DFT results

## orthorhombic ordered TaNbMo0.5W0.5P3 (Amm2, no. 38)
PBE results
remark: doubtful: it includes the strain energy of another functional's geometry
formation energy: -0.8 eV/atom

## SrMgHfTiO<sub>6</sub> (Pmm2)
SevenNet-l3i5 (machine-learned potential) results
formation energy: -3.0 eV/atom

## Mo<sub>3</sub>CP<sub>2</sub> (R32)
r2SCAN results
remark: doubtful: it includes the strain energy of another functional's geometry
formation energy: -0.4 eV/atom

## Ti<sub>5</sub>AlI<sub>2</sub> (I4/mmm)
PET-OMat-S (machine-learned potential) results
remark: doubtful: it includes the strain energy of another functional's geometry
formation energy: -0.3 eV/atom

## Ru4CuAg3 (R-3m)
PET-OMAD-S (machine-learned potential) results
formation energy: 0.5 eV/atom

## YSc<sub>2</sub>In<sub>3</sub>AlGaN<sub>8</sub> (Cm)
PET-OMAD-S (machine-learned potential) results
formation energy: -0.8 eV/atom

## HfTiO4 (P2/c)
MACE-MPA-0 (machine-learned potential) results
formation energy: -3.5 eV/atom
expt.: HfTiO4 (orthorhombic alpha-PbO2 type, disordered, Pbcn): formation enthalpy -2034 kJ/mol (powder, 298 K, oxide-melt solution calorimetry with tabulated oxide enthalpies)

## LaY<sub>2</sub>LuO<sub>6</sub> (Cm)
MACE-MPA-0 (machine-learned potential) results
formation energy: -3.6 eV/atom

## As<sub>2</sub>Se<sub>3</sub>, two-dimensional crystal
r2SCAN results
remark: doubtful: it includes the strain energy of another functional's geometry
formation energy: -0.1 eV/atom

## MgMn<sub>6</sub>Sn<sub>5</sub>Ge (P6mm)
PET-OMat-S (machine-learned potential) results
formation energy: 0.0 eV/atom

## ScY<sub>2</sub>AlO<sub>6</sub> (P-6m2)
PBEsol results
remark: doubtful: it includes the strain energy of another functional's geometry
formation energy: -3.5 eV/atom

## rocksalt SnSe (Fm-3m)
SCAN results
remark: doubtful: it includes the strain energy of another functional's geometry
formation energy: -0.4 eV/atom
expt.: SnSe (Pnma): formation enthalpy -88.6 kJ/mol, or -0.459 eV/atom